DFT results

According to WC, Sc3Ga2N5 [R-3m] has an electron effective mass m* of 0.44 m_0.

According to AM05, rhombohedral Bi [R-3m] (remark: doubtful: the k-mesh, or the interpolation on it, may be too coarse) has a mean density of states in a window of roughly ±0.4 eV centred on E_F of 0.210 states/eV per atom.

At the HSE06@PBE level, spinel CdGa2O4 [Fd-3m] (-0.5% biaxial strain in the (001) plane) shows a calculated direct band gap of 3.327 eV. Measurements on unstrained CdGa2O4 (Fd-3m) find a band gap of 3.5 eV (powder, diffuse reflectance).

At the PBE level, tetragonal Al2Ni9Ta [P4/mmm] shows a lattice constant a of 3.608 Å and a lattice constant c of 10.68 Å.

At the PBE level, orthorhombic Sn2Ag3Co3 [Pmm2] ((100)-plane biaxial strain: +2%, cell clamped out of plane) (remark: doubtful: the k-mesh, or the interpolation on it, may be too coarse) shows a largest single-site spin moment (m_max) of 1.638 μB.

At the HSE06@PBE level, monoclinic PtSnS4 [P2/m] ((001)-plane biaxial strain: -2.25%, cell clamped out of plane) shows a calculated direct band gap of 1.516 eV.

At the PBEsol level, rhombohedral AuTlNP [R3m] (external pressure of 3 GPa) (remark: doubtful) shows a mean magnitude of the group velocity on the Fermi surface of 5.682 10⁵ m/s.

According to MACE-MPA-0 (machine-learned potential), CoPt3Ni2Si3 [P3m1] has a G_Hill of 19.33 GPa, a polycrystalline Young's modulus (Hill) of 55.80 GPa, an elastic stiffness constant C11 of 254.9 GPa, an elastic stiffness constant C12 of 154.8 GPa, an elastic stiffness constant C13 of 143.1 GPa and an elastic stiffness constant C33 of 162.0 GPa.

According to GW (G0W0@PBE), cubic dirubidium selenide [Fm-3m] (lattice parameters set to Rb2S values) has a calculated direct band gap of 4.118 eV.

According to PBE, cubic ordered Ga0.75Al0.25N [P-43m] (-0.5% [111] uniaxial strain) has a strain energy of 0.341 meV atom⁻¹ and a tension-positive uniaxial stress of -1.779 GPa.

According to PW91, trigonal AlGa2N3 [P3m1] (P3m1-ordered, unlike-pair fraction 17%) (remark: doubtful: it includes the strain energy of another functional's geometry) has a formation energy from the elements of -0.82 eV atom⁻¹.

According to PBEsol, tetragonal ZnSn2Pb3Se6 [P4mm] has a volume per atom of 26.4 A^3/atom.